- CuP2BiSe6 in P-31c, +1.5% uniaxial strain along [11-20], other dimensions held: PBE+D3(BJ) theoretical E_gap 0.6 eV [experiment: unstrained CuP2BiSe6 (P-31c): band gap = 1.2 eV (powder, 295 K, diffuse reflectance)]
- Mg2AsBr in No. 156: HSE06 theoretical E_gap 0.3 eV
- Cs2Sn2Cl3Br3 in No. 115: PET-OMAD-S (machine-learned potential) atomic volume 36 Å^3/atom
- Hf2S3Se in No. 8: PBE+D3(BJ) ΔEf -1.4 eV atom⁻¹
- RbScH4 in No. 119, in the RbAlH4 lattice: GGA-PBE theoretical E_gap 2.3 eV
- W2MoS6, sheet: HSE06 theoretical smallest direct gap 2.418 eV
- Ni6BSi2 in No. 189, uniaxial strain ε = +1.6% along [0001]: PET-MAD-S 1.6 (machine-learned potential) atomic volume 10 Å^3/atom [experiment: unstrained Ni6BSi2 (P-62m): volume = 10.38 Å³/atom (diffraction)]
- VPtS4 in No. 10: LDA Fermi-level density of states 0.419 states/eV per atom, DOS spin polarization near EF 83.59 %, highest spin magnetic moment among all atomic sites 1.036 μB
- B2 NiAl, -0.8% equibiaxial strain in (111): LDA atomic volume 11 Å^3/atom [experiment: unstrained NiAl (Pm-3m): volume = 11.96 Å³/atom (diffraction)]
- In2B3N5 in No. 42: SCAN (remark: doubtful) harmonic average of the effective mass of holes over crystal directions 1.065 m₀
- Hf2TiS6 in No. 12: r2SCAN+D3(BJ) harmonic average of the effective mass of holes over crystal directions 0.691 m₀
- TiO2-II, -1.5% equibiaxial strain in (001): GFN1-xTB (tight binding) theoretical smallest direct gap 1.959 eV [experiment: unstrained TiO2 (anatase, I41/amd): smallest direct gap = 3.5 eV]
- SiSI2 in No. 12, uniaxial strain ε = -3% along [010]: rVV10 electronic DOS in a window of about ±0.2 eV centered on the Fermi energy 0.368 states/eV per atom, strain energy 5.441 meV atom⁻¹, uniaxial tensile stress (negative in compression) -1.849 GPa
- InGa3N4 in Cm, -3% biaxial strain in the (100) plane: PET-OMAD-S+D3(BJ) (machine-learned potential) strain energy 25.08 meV atom⁻¹, mean in-plane stress (negative in compression) -11.47 GPa
- Ga2AlInSe6 in No. 8: r²SCAN ΔEf -0.7 eV atom⁻¹
- WMo in No. 65, ε_biax = -4.5% in the (001) plane, all other strains zero: GGA-PBEsol lowest zone-center optical phonon frequency (negative if imaginary) 161.4 cm^-1
- MoSTe, isolated sheet, +2% uniaxial strain along the shortest lattice vector: Stillinger-Weber (force field) strain energy 2.987 meV atom⁻¹, 2D uniaxial stress σ (positive in tension) 1.439 N/m
- HgZnSeTe in P3m1: Stillinger-Weber (force field) atomic volume 28 Å^3/atom
- GaGe2SbS5, isolated sheet: GGA-PBEsol theoretical smallest direct gap 0.756 eV
- Y2C2N4O in C2/c, +1% biaxial strain in the (001) plane: MACE-MPA-0 (machine-learned potential) atomic volume 13 Å^3/atom
- Ga2S3 in No. 167, ε_biax = +3.6% in the (0001) plane, all other strains zero: GGA-PBE (remark: without LO-TO splitting) top zone-centre optical mode 304 cm^-1 [experiment: unstrained Ga2S3 (Cc): highest zone-centre phonon = 407 cm⁻¹ (powder, Raman scattering)]
- RuIr in R-3m, +1.2% shear strain between [0001] and [1-100]: CHGNet 0.3.0 (machine-learned potential) strain energy 0.398 meV atom⁻¹, σ_shear 0.776 GPa
- Hf3ZrO8 in No. 38, +1.5% equibiaxial strain in (001): SevenNet-0+D3(BJ) (machine-learned potential) atomic volume 11 Å^3/atom
- LaB12Pb in No. 123, +1% equibiaxial strain in (001): GGA-PBEsol electronic DOS in a window of about ±0.4 eV centered on the Fermi energy 0.098 states/eV per atom, strain energy 2.808 meV atom⁻¹, mean in-plane stress (negative in compression) 4.452 GPa
- Zn4S2SeTe in P1, P1 order with 50% unlike pairs: HSE03 theoretical E_gap 1.6 eV
- Co2Au in No. 139: GGA-PBE (remark: without LO-TO splitting) top zone-centre optical mode 247 cm^-1
- DyAuSn in No. 186: GGA-PBEsol mass per unit volume 11.53 g/cm³, mean NN distance 2.850 Å, lattice parameter a 4.643 Å, c-axis length 7.376 Å, average distance from the Dy site to its 14 nearest neighbors 3.328 Å
- TaVNb2O10 in No. 8: HSE06 (remark: doubtful: the cells may differ in a second way, such as a distortion that only some of them made, so their differences needn't come from the stated change) theoretical smallest direct gap 2.493 eV
- Sn2SiGe3 in P3m1: r²SCAN electronic DOS in a window of about ±0.2 eV centered on the Fermi energy 0.029 states/eV per atom
- InAuSb2 in No. 115: GGA-PBEsol ΔEf 0.1 eV atom⁻¹
- WSe2, isolated sheet, in-plane uniaxial ε = +6%, ⊥ shortest lattice translation: GGA-PBE work function Φ 4.9 eV
- Cu2BiSbS4 in No. 11, uniaxial strain ε = +2.4% along [010]: GGA-PBE average electron effective mass 0.41 m₀